Simulation summary

- palladium nickel silicide PdNiSi2 (space group Pmc2_1, orthorhombic): PBEsol cell volume per atom 13.2 Å3/atom
- calcium palladium fluoride CaPdF6 (space group Fm-3m, cubic), (111) biaxial strain, ε = +3%: LDA cell volume per atom 17.0 Å3/atom [observed: unstrained CaPdF6 (R-3): volume = 14.18 Å³/atom (diffraction)]
- In2MgSSeTe2 (space group P1, triclinic): MACE-MPA-0 (machine-learned potential) cell volume per atom 32.7 Å3/atom
- barium copper arsenide BaCu4As2 (space group Cmmm, orthorhombic), (100) biaxial strain, ε = -1.2%: PET-OMAD-S (machine-learned potential) cell volume per atom 17.6 Å3/atom [observed: unstrained BaCu4As2 (R-3m): volume = 18.09 Å³/atom (diffraction)]
- ordered CdCl1.5Br0.5 (space group Pmm2, orthorhombic): LDA cell volume per atom 24.5 Å3/atom
- ordered Mg0.5Cd0.5Sc (space group P4/mmm, tetragonal): HSE06 cell volume per atom 22.4 Å3/atom
- scandium gold oxide ScAuO2 (space group R-3m, rhombohedral): BEEF-vdW cell volume per atom 14.4 Å3/atom
- Br3F4Ge4I (space group Cm, monoclinic): r2SCAN+rVV10 cell volume per atom 22.7 Å3/atom
- magnesium cadmium tin sulfide MgCdSnS3 (space group P3m1, trigonal), (11-20) biaxial strain, ε = -0.5%: r2SCAN+D3(BJ) cell volume per atom 20.4 Å3/atom
- GaLaOS2 (space group Pbcm, orthorhombic): r²SCAN cell volume per atom 18.6 Å3/atom
- V-Pt-Ag compound VPt2Ag (space group P4/mmm, tetragonal): r²SCAN cell volume per atom 15.1 Å3/atom
- calcium chloride CaCl4 (space group P-1, triclinic): r²SCAN cell volume per atom 26.6 Å3/atom
- Mn-Ni compound MnNi7 (space group Fm-3m, cubic): HSE06 cell volume per atom 11.3 Å3/atom
- ordered Cs1.5Rb0.5Te (space group P-4m2, tetragonal), (001) biaxial strain, ε = +0.75%: PBEsol cell volume per atom 55.5 Å3/atom
- BaMgMoO6Sr (space group F-43m, cubic): r2SCAN+D3(BJ) cell volume per atom 12.7 Å3/atom
- barium zinc oxide Ba2ZnO3 (space group Immm, orthorhombic): PBEsol cell volume per atom 17.1 Å3/atom [observed: Ba2ZnO3 (C2/c): volume = 17.36 Å³/atom (diffraction)]